Compound & Symmetry & System & Functional & Remark & Result & measured \\
\hline
Hf₃Zr₂Se₆Te₄ & P3m1 & V_Se× (site 1 of 6), calculated in a cell of 45 atoms & OFR2 & - & density of states within about 0.4 eV of the Fermi energy 0.340 states/eV per atom & - \\
HfZrCN & P4mm & - & DFT (r2SCAN) & - & density of states within about 0.4 eV of the Fermi energy 0.227 states/eV per atom & - \\
ScNbO₄ & Pnc2 & Ta_Nb, sublattice concentration 1/8 & B3LYP & doubtful: the cell isn't fully relaxed & calculated largest E_g near the Fermi energy 5.233 eV; calculated energy gap between occupied and unoccupied states 5.233 eV & undoped ScNbO4 (monoclinic wolframite-type, P2/c): band gap = 4.8 eV (powder, UV-vis diffuse reflectance) \\
PdCu6Zn & P-6m2 & Pt substituting for Pd, 1 in 6 & DFT-PBEsol & - & substitution energy E_sub -0.18 eV & - \\
Ni₂Co₃RuSi₄ & P2/m & - & DFT (r2SCAN) & - & average distance between Co and its 10 nearest neighbours 2.407 Å; average distance between Ru and its 10 nearest neighbours 2.475 Å & - \\
InGaF₆ & R-3 & (11-20) facet, film thickness 12.9 Å & GAM & doubtful: it includes the strain energy of another functional's geometry & E_surf 0.71 J/m² & - \\
Fe2Co3Ge & P-3m1 & neutral Co-on-Fe antisite, 36-atom cell, from the pure elements & SevenNet-l3i5 (machine-learned potential) & - & energy of formation 0.51 eV & - \\
Mg₂Cd₅STe₆ & Cm & - & DFT-PBEsol & - & length of lattice vector a 32.26 Å; unit cell dimension b 4.513 Å; lattice parameter c 6.338 Å & - \\
YScInN₃ & Pmmn & (010) facet, film thickness 9.4 Å & hybrid DFT (HSE06) & - & calculated smallest direct gap 2.519 eV & - \\
Y₂Pt₂Sn & P4/mbm & Ni_Pt, sublattice concentration 1/12 & DFT (r2SCAN) & - & density of states within about 0.4 eV of the Fermi energy 0.469 states/eV per atom & - \\
PdCu₅ & Cmmm & (100) facet, film thickness 7.3 Å & DFT-PBEsol & - & workfunction 4.81 eV & - \\
YWO₄ & Cmmm & (010) facet, film thickness 13.8 Å & DFT (r2SCAN) & - & E_surf 0.71 J/m² & - \\
Au₂CuZn₄ & R-3m & V_Cu×, calculated in a cell of 28 atoms & hybrid DFT (HSE06) & doubtful & density of states within about 0.4 eV of the Fermi energy 0.216 states/eV per atom & - \\
Bi4Sb2SeTe8 & - & Ge substituting for Sb in a sheet, 1 in 4 & MVS & - & workfunction 5.40 eV & - \\
MgAl₂Se₄ & P-42m & Al_Mg×, 28-atom supercell, referenced to the pure elements & hybrid DFT (HSE06) & doubtful: it includes the strain energy of another functional's geometry & energy of formation 2.66 eV & - \\
Ba2CdSe2F2 & P-4m2 & O substituting for F (site 1 of 2), 1 in 8 & hybrid DFT (HSE06) & - & calculated largest E_g near the Fermi energy 2.846 eV; calculated energy gap between occupied and unoccupied states 0.000 eV & - \\